First-principles data

PBEsol run on SnPbSb2O4Cl2 [Amm2, orthorhombic] finished: ⟨ε_∞⟩ = 6.256, mean long-wavelength refractive index = 2.501
PBEsol run on Tl3AsSeS2 [Cm, monoclinic] (remark: doubtful) finished: ⟨ε_∞⟩ = 12.78, mean long-wavelength refractive index = 3.574
r2SCAN+D3(BJ) run on Sc3Cd2InO8 [Cm, monoclinic] finished: ⟨ε_∞⟩ = 4.348, mean long-wavelength refractive index = 2.085
r2SCAN run on B3 aluminum monophosphide finished: ⟨ε_∞⟩ = 7.326, mean long-wavelength refractive index = 2.707, optical anisotropy Δn (n_e − n_o) = 0.000 [experiment: electronic permittivity = 7.54, refractive index = 3 (zincblende, 298 K)]
HLE16 run on Mg8S6TeSe [I-42m] finished: ⟨ε_∞⟩ = 3.469, E_onset (α = 10 μm⁻¹) = 5.219 eV, reflectance at 589 nm = 10.44 %, RI at 589 nm = 1.955, extinction coefficient k at 589 nm = 0.000, RI at 193 nm = 2.845
PBEsol run on CsAgCdTe2 [I-4m2, tetragonal] (remark: doubtful) finished: ⟨ε_∞⟩ = 7.569, mean long-wavelength refractive index = 2.751
PBEsol run on tetragonal SnTiO3 [P4mm] finished: ⟨ε_∞⟩ = 7.109, mean long-wavelength refractive index = 2.666
PBEsol run on CsTlSe2 [I4/mcm, tetragonal] (remark: doubtful) finished: ⟨ε_∞⟩ = 6.708, mean long-wavelength refractive index = 2.590
PBEsol run on NaRhSe2 [R3m, rhombohedral] (remark: doubtful) finished: ⟨ε_∞⟩ = 15.59, mean long-wavelength refractive index = 3.949
PBEsol run on ScAl3As4S16 [I-4, tetragonal] finished: ⟨ε_∞⟩ = 6.070, mean long-wavelength refractive index = 2.464
GAM run on Mg2Al2Se3Te2 [P-3m1, trigonal] finished: ⟨ε_∞⟩ = 6.561, mean long-wavelength refractive index = 2.561, optical anisotropy Δn (n_e − n_o) = -0.137
PBEsol run on BiSbV2O8 [I-4, tetragonal] finished: ⟨ε_∞⟩ = 8.238, mean long-wavelength refractive index = 2.870